- CaPdGa2Si in I4mm: PET-OMat-S (machine-learned potential) energy of formation -0.6 eV/atom
- LaPdGa6 in P4/mmm: optPBE-vdW (remark: doubtful) density of states within about 0.2 eV of the Fermi level 0.351 states/eV per atom
- Mg2ScWS5O in P1: r²SCAN volume 18 Å³/atom
- Rh2O3(II)-type indium oxide, +3% biaxial strain in the (010) plane, other dimensions held: HSE06 calculated smallest direct gap 2.167 eV, energy relative to the unstrained cell 26.48 meV/atom, mean in-plane stress, positive in tension 10.69 GPa; vs lab value: unstrained In2O3 (Ia-3): optical gap 3.7 eV (roughly, the onset of strong absorption, above a weak onset, at an unstated temperature)
- LiMgIrSn in F-43m: LDA lowest optical phonon at the zone centre (negative if imaginary) 140.1 cm⁻¹
- Sr4CoAu in P4/mmm: r2SCAN+rVV10 density of states within about 0.2 eV of the Fermi level 0.781 states/eV per atom, spin polarisation near the Fermi level -21.78 %, largest spin moment on one atom 1.805 μB
- CuAu5As2 in I4/mmm: PBEsol highest zone-centre vibration of the computed cell 309.6 cm⁻¹
- TiVB4 in P6/mmm, 1 + 1 superlattice: PBEsol volume 8 Å³/atom
- Mo2BSi in P6_3/mmc: HSE06 (remark: doubtful: it includes the strain energy of another functional's geometry) energy of formation -0.4 eV/atom
- BeIn2SnAs2P2 in C2: HSE06 (remark: without LO-TO splitting) top optical phonon 530 cm-1
- NaAlMo2O8 in P-3m1: LC-ωPBE calculated band gap 11.2 eV; vs lab value: NaAlMo2O8 (monoclinic, C2/c): optical gap 4.5 eV (ceramic, diffuse reflectance)
- ordered Ga0.75Al0.25As0.75Sb0.25 in R3m: PBEsol bulk modulus 64 GPa
- Mg2SnGeN4 in I-4: LDA mean electron mass 0.21 m_e
- ordered LaAl0.5Ga0.5O3 in R-3: r²SCAN energy of formation -3.3 eV/atom
- CsInBiH in P3m1: PET-MAD-S 1.6 (machine-learned potential) shear modulus (Hill average) 12.44 GPa, Young's modulus (Hill average) 31.19 GPa, elastic constant C11 49.51 GPa, elastic constant C12 14.33 GPa, elastic constant C13 11.33 GPa, elastic constant C33 26.42 GPa
- ScInS2 in R3m: PBEsol elastic constant C44 23.72 GPa, Poisson's ratio (Hill average) 0.264, longitudinal speed of sound in a polycrystal 4.630 km/s, transverse speed of sound in a polycrystal 2.622 km/s, elastic Debye temperature 312.0 K
- Ba2V2Se2OF2 in I4/mmm, -0.75% uniaxial strain along [100]: r2SCAN+D3(BJ) (remark: not the ground state) largest spin moment on one atom 2.347 μB, energy relative to the unstrained cell 0.442 meV/atom, uniaxial stress, positive in tension -0.987 GPa
- Al2S3 in C2/m: r²SCAN (remark: without LO-TO splitting) top optical phonon 480 cm-1
- Ca3La3Rh3PdPt2 in C2: PBEsol (remark: doubtful: it relaxed to a cell whose proportions differ from the given one's by over 8%) density of states within about 0.4 eV of the Fermi level 0.383 states/eV per atom, highest zone-centre vibration of the computed cell 196.9 cm⁻¹, energy of mixing from CaLaRhPt and CaLaRhPd in the Amm2 structure -1.283 meV/atom
- BiSbS2Te in Cm: HSE06+D3(BJ) mean electron mass 0.85 m_e
- CsAlH2 in Cmcm: RS-DDH calculated smallest direct gap 1.749 eV
- ScNi4Cd in F-43m: WC density of states within about 0.2 eV of the Fermi level 0.713 states/eV per atom
- Sn4As7N in R3: vdW-DF2 energy of formation 0.2 eV/atom
- MgHN in Ama2: RPA@r2SCAN energy of formation -0.7 eV/atom